In experiments on Ni2B (I4/mcm), the volume is 8.82 Å³/atom (diffraction). Calculations on Ni2B (space group No. 70) with r2SCAN yield an atomic volume of 8.5 Å^3/atom. Calculations on Ho5In3Al (space group P63/mcm) with PBEsol yield an atomic volume of 25.4 Å^3/atom. Experiment gives LaIr2 (Fd-3m) a volume of 18.92 Å³/atom (diffraction). Calculations on cubic Laves phase LaIr2 with r2SCAN yield an atomic volume of 19.1 Å^3/atom. With r2SCAN+rVV10, we obtain for CdIn2SnAs4 (space group I-4) an atomic volume of 28.0 Å^3/atom.